Calculated properties

With r²SCAN, we obtain for α-ThC2 (C2/c) a volume per atom of 15.7 Å^3/atom. In experiments on it, the volume is 14.69 Å³/atom (diffraction).

With HSEsol, we obtain for MgCd2O3 (P-3m1) a formation energy of -1.64 eV per atom.